Computed values

We ran hybrid DFT (HSE06) on SnCdPbMgTe4 in P2/m and found that its V/N is 30.3 Å³/atom.
We ran r²SCAN+D3(BJ) on V2S5 (divanadium pentasulfide) in P21/m and found that its V/N is 20.1 Å³/atom.
We ran PET-OMAD-S (machine-learned potential) on ScLiK2I2Br4 in I4/m ((110)-plane biaxial strain: +1.5%) and found that its V/N is 31.4 Å³/atom.
We ran BEEF-vdW on Ti3N in P6322 and found that its V/N is 13.9 Å³/atom.
We ran SOGGA11 on TaAs (tantalum monoarsenide) in I41md (uniaxial strain ∥ [001]: +1%) and found that its V/N is 18.0 Å³/atom.
When AuB in P-3m1 is calculated with DFT (PBEsol), the V/N is 12.4 Å³/atom.
We ran DFT (PBEsol) on AlScCO in R-3m and found that its V/N is 11.5 Å³/atom. In experiments on AlScCO (R-3m), the volume is 11.55 Å³/atom (293 K, diffraction).
When zinc-blende AlP in F-43m (+2% uniaxial strain along [110]) is calculated with DFT (PBEsol), the V/N is 20.7 Å³/atom.
When ordered Mg0.5Cd0.5SnP2 in I-4 is calculated with DFT (r2SCAN), the V/N is 25.3 Å³/atom.
When galena (lead sulphide) in Fm-3m ((111)-plane biaxial strain: +1%) is calculated with DFT-LDA, the V/N is 25.2 Å³/atom. When unstrained PbS (Fm-3m) is measured, the volume is 26.06 Å³/atom (250 K, diffraction).
When SbAsN2O2 in P1 is calculated with optB86b-vdW, the V/N is 17.1 Å³/atom.
We ran DFT (PBEsol) on AlGa3P3N in Amm2 and found that its V/N is 17.5 Å³/atom.
When AuNi2CuN in P4/mmm is calculated with PET-OMat-S (machine-learned potential), the V/N is 11.5 Å³/atom.
We ran DFT (PBEsol) on GaBaGeF in P4/nmm and found that its V/N is 21.4 Å³/atom.
We ran DFT (PBEsol) on TaMo2W in P4/mmm and found that its V/N is 15.9 Å³/atom.
We ran r²SCAN+SOC on InNi2La in R-3m and found that its V/N is 20.1 Å³/atom.
When InGa5P3Sb3 in P3m1 is calculated with TPSSh, the V/N is 25.5 Å³/atom.
We ran PET-OMAD-S (machine-learned potential) on AlB2-type hafnium diboride and found that its V/N is 9.8 Å³/atom. In experiments on it, the volume is 9.90 Å³/atom (diffraction).
We ran optB88-vdW on ordered K1.5Na0.5N2I in Cm and found that its V/N is 26.4 Å³/atom.
When SrZrAs2O8 in C2/m is calculated with PBE0+SOC, the V/N is 15.2 Å³/atom.
When Sn3S5Se in P3m1 is calculated with HSE06+D3(BJ), the V/N is 21.7 Å³/atom.
We ran DFT (r2SCAN) on W6Ge2P in P-62m and found that its V/N is 14.9 Å³/atom.
When BiBa in P-62m is calculated with DFT (r2SCAN), the V/N is 46.0 Å³/atom.
When ordered BaZn2AlSi0.5Ge0.5 in Amm2 (uniaxial strain ∥ [001]: -0.75%) is calculated with DFT (PBEsol), the V/N is 20.9 Å³/atom.
We ran hybrid DFT (HSE06) on CuF3 (copper trifluoride) in R-3c (remark: doubtful) and found that its V/N is 13.0 Å³/atom.
When AgPt in P-6m2 is calculated with hybrid DFT (HSE06), the V/N is 16.1 Å³/atom.
When AlMg in Cmcm is calculated with MS0 (remark: doubtful: it relaxed to a cell whose proportions differ from the given one's by over 8%), the V/N is 19.7 Å³/atom.
We ran GFN1-xTB (tight binding) on Al3P2As in I-4m2 (under an applied pressure of 2 GPa) and found that its V/N is 20.9 Å³/atom.
We ran vdW-DF3-opt1 on Hf2BiNaO6 in Imm2 (uniaxial strain ∥ [001]: -2%) and found that its V/N is 13.0 Å³/atom.
When Hf2SiC in P63/mmc is calculated with MS2, the V/N is 15.2 Å³/atom.
When GaZr2 in P63/mmc is calculated with hybrid DFT (HSE06), the V/N is 19.9 Å³/atom. In the lab, GaZr2 (I4/mcm) shows a volume of 20.39 Å³/atom (diffraction).
When Mg2PbS3 in P-3m1 is calculated with DFT (r2SCAN), the V/N is 20.5 Å³/atom.